Simulation summary

Task: estimate the r²SCAN result for a neutral S vacancy in orthorhombic AgS$_{2}$Y$_{4}$ [Cmcm].
Answer: change in total cell magnetization due to one vacancy 0.00 μ_B

Q: What does r²SCAN+rVV10 give for the (101) surface of stibnite Sb2S3 [Pnma]?
A: The γ$_{surf}$ is 0.29 J/m^2.

Task: estimate the a calculation of effective masses (r²SCAN on HSE06's structure, without spin-orbit coupling) result for cubic ordered Ba$_{0.25}$Sr$_{0.75}$O [Pm$\bar{3}$m].
Answer: absolute CBM offset between spin channels 0.00 eV, interband spacing to the next-higher band at the electron band edge 0.00 eV, smallest energy separation to the next band among states near the valence band maximum 0.00 eV, minimum eigenvalue of the hole effective-mass tensor 0.93 m₀, hole effective mass in the heaviest direction 0.93 m₀ and energy separation between the VBM and the opposite-spin valence band edge 0.00 eV

Task: estimate the r²SCAN+rVV10 result for La3Re2O9 [P-1].
Answer: volume 13.8 Å³/atom
When La3Re2O9 (P-1) is measured, the volume is 13.81 Å³/atom (diffraction).

Q: What does r²SCAN give for a (10$\bar{1}$0)-oriented surface of hexagonal CaCu$_{2}$Zn$_{3}$ [P6/mmm] (remark: on the CaZn side of (10−10), O next to Ca, H to Ca and Zn)?
A: The DFT-r2SCAN reaction barrier for H$_{2}$O dissociation from the adsorbed molecular precursor is 0.22 eV.

Q: What does r²SCAN+rVV10 give for orthorhombic AgSbSe$_{2}$ (silver antimony selenide) [Pnma]?
A: The calculated band gap is 1.13 eV.
In experiments on AgSbSe2 (Fm-3m), the band gap is 0.58 eV (298 K).

Q: What does r²SCAN give for orthorhombic CaB$_{4}$ (calcium tetraboride) [Pnma]?
A: The density is 2.81 g/cm3, the formation energy ΔE$_{cp}$ relative to the most competing phases is 79 meV per atom, the E$_{coh}$ is 5.76 eV per atom and the density of states at the Fermi energy is 0.01 per eV per atom.

Q: What does r²SCAN with the RPA's correction give for a neutral Pt vacancy in cubic InPt$_{6}$Zn [Fm$\bar{3}$m]?
A: The V_Pt formation energy (RPA-corrected) is 1.63 eV.

Task: estimate the r²SCAN result for monoclinic O$_{3}$SiV [C2/c].
Answer: formation energy per atom -2.71 eV per atom

Task: estimate the r²SCAN result for tetragonal LaN$_{2}$Ti [P4/nmm].
Answer: net magnetic moment μ 0.00 Bohr magnetons per atom

Task: estimate the r²SCAN result for a (331)-oriented surface of cubic Cu$_{6}$O$_{8}$Y [Fm$\bar{3}$m].
Answer: γ$_{surf}$ 0.91 J/m^2

Q: What does r²SCAN+rVV10 give for Ca4Sb2Te [I-42d]?
A: The formation energy per atom is -1.44 eV per atom.

Task: estimate the r²SCAN result for rhombohedral CoMo$_{17}$N$_{36}$ [R3m] (remark: the magnetic order is undecided).
Answer: largest atom-resolved magnetic moment 2.28 μ_B, magnetization 0.00 T, magnitude of the spin polarization at the Fermi level 0.00 % and energy change from FM to the most stable non-FM ordering -4 meV per magnetic atom

Q: What does r²SCAN give for a neutral N vacancy in orthorhombic ordered Zr$_{0.25}$Ti$_{0.75}$N [Cmmm]?
A: The E$_{f}$(V$_{X}$) for the most electronegative element X is 2.98 eV and the change in total cell magnetization due to one vacancy is 0.00 μ_B.

Task: estimate the r²SCAN result for orthorhombic MoPt$_{3}$Si$_{4}$ [Pnma].
Answer: volume 14.8 Å³/atom
When it is measured, the volume is 14.63 Å³/atom (293 K, diffraction).

Q: What does an optimally tuned hybrid with spin-orbit coupling give for rhombohedral O$_{9}$Sc$_{4}$Sr$_{3}$ [R3]?
A: The calculated band gap is 5.87 eV.

Task: estimate the r²SCAN+rVV10 result for a (10$\bar{1}$2)-oriented surface of hexagonal BaPt [P6$_{3}$/mmc].
Answer: γ$_{surf}$ 0.87 J/m^2

Task: estimate the r²SCAN+U result for monoclinic Mn$_{2}$O$_{6}$SbV [P2$_{1}$/c].
Answer: density 5.80 g/cm3 and formation energy ΔE$_{cp}$ relative to the most competing phases 35 meV per atom

Q: What does r²SCAN give for a dilute solid solution of tin in monoclinic ordered IrSn$_{0.0625}$Si$_{0.9375}$ [Cm]?
A: The dopant solution energy is 0.37 eV, the dopant ΔH$_{sol}$ at saturation is 0.58 eV, the volume change per dopant atom is 7.7 Å³ and the binding energy of the impurity-vacancy pair is 0.45 eV.

Q: What does r²SCAN give for tetragonal B$_{8}$ScSi$_{2}$Y$_{4}$ [P4/mbm]?
A: The volume is 13.7 Å³/atom.

Task: estimate the G0W0@r²SCAN result for orthorhombic BaO$_{3}$Sr$_{2}$ [Immm].
Answer: calculated E$_{g}$^G₀W₀ 4.60 eV

Q: What does r²SCAN give for O in an interstitial position in tetragonal GaHf$_{2}$ [I4/mcm]?
A: The O–host binding energy for a single guest atom is 5.18 eV, the lattice volume expansion due to a single oxygen interstitial is 7.7 Å³ and the net spin moment change of the simulation cell after inserting one oxygen atom is 0.00 μ_B.

Task: estimate the r²SCAN result for monoclinic Ge$_{16}$Hf$_{15}$Os [Cm].
Answer: volume 18.1 Å³/atom

Q: What does r²SCAN give for tetragonal ordered Mg$_{0.5}$Hg$_{0.5}$Se [I$\bar{4}$2d]?
A: The density is 5.73 g/cm3, the formation energy ΔE$_{cp}$ relative to the most competing phases is 17 meV per atom and the E$_{coh}$ is 2.66 eV per atom.